As measured, CoFe (Pm-3m) has a net moment of 2.42 μB/atom (at room temperature, by vibrating sample magnetometry, on an annealed powder). Within DFT (PBEsol), the Co-Fe compound CoFe (P-6m2, no. 187) is found to have a magnetization M of 2.02 μ_B/atom.
Within DFT-LDA, the (111) surface of Ni (16.3 Å film) is found to have a magnetization M of 0.62 μ_B/atom.
Experiment gives RhFe (Pm-3m) a saturation moment per atom of 1.85 μB (CsCl-type, polycrystal, 52.0 at.% Rh; high-temperature ferromagnetic phase, extrapolated to 0 K, magnetization). CsCl-type RhFe was studied in PW91, where its magnetization M equals 2.09 μ_B/atom.
Within DFT (PBEsol), the (010) surface of Mn-Fe-Co compound MnFe2Co (Cmmm, no. 65) (3.9 Å film) (remark: doubtful) is found to have a magnetization M of 1.60 μ_B/atom.